Calculated properties

Within r2SCAN, harmonic, InO3Si [P-31m] is found to have a lowest optical phonon at Γ (negative if imaginary) by r2SCAN of 133 cm⁻¹, a highest phonon at Γ without the LO shift by r2SCAN of 822 cm⁻¹, a lowest phonon among the waves that double the cell (negative if imaginary) by r2SCAN of 36 cm⁻¹, a most imaginary phonon (negative, or 0 if there is none) by r2SCAN of 0 cm⁻¹, a top of the phonon spectrum by r2SCAN of 921 cm⁻¹ and a mean phonon frequency by r2SCAN of 462 cm⁻¹.
LiCuCO3 [Ibca] was studied in r2SCAN, harmonic, where its lowest optical phonon at Γ (negative if imaginary) by r2SCAN equals 54 cm⁻¹, its highest phonon at Γ without the LO shift by r2SCAN equals 1529 cm⁻¹, its lowest phonon among the waves that double the cell (negative if imaginary) by r2SCAN equals -85 cm⁻¹, its most imaginary phonon (negative, or 0 if there is none) by r2SCAN equals -85 cm⁻¹ and its top of the phonon spectrum by r2SCAN equals 1552 cm⁻¹.
GeSc2Te4 [C2/m] was studied in r2SCAN, harmonic, where its lowest optical phonon at Γ (negative if imaginary) by r2SCAN equals 50 cm⁻¹, its highest phonon at Γ without the LO shift by r2SCAN equals 243 cm⁻¹, its lowest phonon among the waves that double the cell (negative if imaginary) by r2SCAN equals 23 cm⁻¹, its most imaginary phonon (negative, or 0 if there is none) by r2SCAN equals 0 cm⁻¹, its top of the phonon spectrum by r2SCAN equals 255 cm⁻¹ and its mean phonon frequency by r2SCAN equals 116 cm⁻¹.
the tantalum nitride Ta3N5 [Cmcm] was studied in r2SCAN, harmonic, where its lowest optical phonon at Γ (negative if imaginary) by r2SCAN equals 87 cm⁻¹, its highest phonon at Γ without the LO shift by r2SCAN equals 898 cm⁻¹, its lowest phonon among the waves that double the cell (negative if imaginary) by r2SCAN equals 54 cm⁻¹, its most imaginary phonon (negative, or 0 if there is none) by r2SCAN equals 0 cm⁻¹, its top of the phonon spectrum by r2SCAN equals 954 cm⁻¹ and its mean phonon frequency by r2SCAN equals 401 cm⁻¹. As measured, Ta3N5 (orthorhombic Ta3N5, Cmcm) has a highest zone-centre phonon of 910 cm⁻¹ (film, 300 K, Raman spectroscopy).